Computed values

IrRhGa4 (space group P4/mmm) by PBEsol => average volume per atom 16.7 Å3/atom
Fe$_4$ZnGa$_3$ (space group No. 166), uniaxial strain ε = -0.8% along [1$\bar{1}$00] by PET-OMat-S (machine-learned potential) => average volume per atom 12.7 Å3/atom
Cs2RbMnO4 (space group Imm2), spins parallel by PBEsol+U => average volume per atom 21.9 Å3/atom
BaAlGeH (space group P3m1), +1% uniaxial strain along [0001] by PET-OMAD-S (machine-learned potential) => average volume per atom 20.9 Å3/atom [experimental value: unstrained BaAlGeH (P3m1): volume = 21.32 Å³/atom (300 K, diffraction)]
Au$_4$Cu$_3$In (space group No. 139), uniaxial strain ε = +2.4% along [100] by r2SCAN => average volume per atom 15.8 Å3/atom
ZrCrRh$_2$ (space group No. 47) by PET-OMat-S (machine-learned potential) => average volume per atom 15.9 Å3/atom
TaPt (space group No. 221) by GAM => average volume per atom 17.1 Å3/atom
C$_2$GeSi (space group No. 160) by r²SCAN+rVV10 => average volume per atom 12.0 Å3/atom
tetragonal palladium(II) fluoride, rutile-type starting structure by LDA => average volume per atom 12.8 Å3/atom [experimental value: volume = 13.87 Å³/atom (diffraction)]
C$_5$H$_3$ClN$_2$O$_2$ (space group No. 1), external pressure of 2 GPa by rVV10 => average volume per atom 10.2 Å3/atom [experimental value: C5H3ClN2O2 (P1) at ambient pressure: volume = 11.50 Å³/atom (100 K, diffraction)]
In$_3$AsSb$_2$ (space group No. 164), uniaxial strain ε = +1.6% along [0001] by PBEsol => average volume per atom 25.9 Å3/atom
diyttrium carbide electride (space group No. 166) by AM05 => average volume per atom 22.4 Å3/atom [experimental value: volume = 22.71 Å³/atom (diffraction)]
GeSn11 (space group P31m) by PBEsol => average volume per atom 33.7 Å3/atom
BaZnGe2O6 (space group R-3) by WC => average volume per atom 14.4 Å3/atom
Zn2PN3 (space group Cmc21) by HSE06 => average volume per atom 10.5 Å3/atom
TaNbW$_2$Se$_6$Te$_2$ (space group No. 156) by r²SCAN+rVV10 => average volume per atom 22.6 Å3/atom
Nb2VNi (space group Ama2), -0.8% uniaxial strain along [010] by PBEsol => average volume per atom 14.7 Å3/atom
NaLi3O4 (space group P-1), P-1 order with 44% unlike pairs by PBEsol (remark: doubtful: the cells may differ in a second way, such as a distortion that only some of them made, so their differences needn't come from the stated change) => average volume per atom 10.1 Å3/atom
Ni9AuSn2 (space group P4/mmm) by r2SCAN => average volume per atom 12.5 Å3/atom
CrNi$_3$ (space group No. 47) by PET-OMat-S (machine-learned potential) => average volume per atom 10.9 Å3/atom
TiNi$_5$ (space group No. 216) by HSE06 => average volume per atom 11.4 Å3/atom
InTaO$_4$ (indium tantalate) (space group No. 63), (001)-plane biaxial strain: -1.6% by r2SCAN => average volume per atom 14.5 Å3/atom [experimental value: unstrained InTaO4 (P2/c): volume = 11.98 Å³/atom (diffraction)]
Ti$_2$Ir$_2$Co$_2$MgGa (space group No. 115) by r2SCAN => average volume per atom 13.7 Å3/atom
SrMgO$_4$ (space group No. 5), (100)-plane biaxial strain: +1% by HSE06 => average volume per atom 12.4 Å3/atom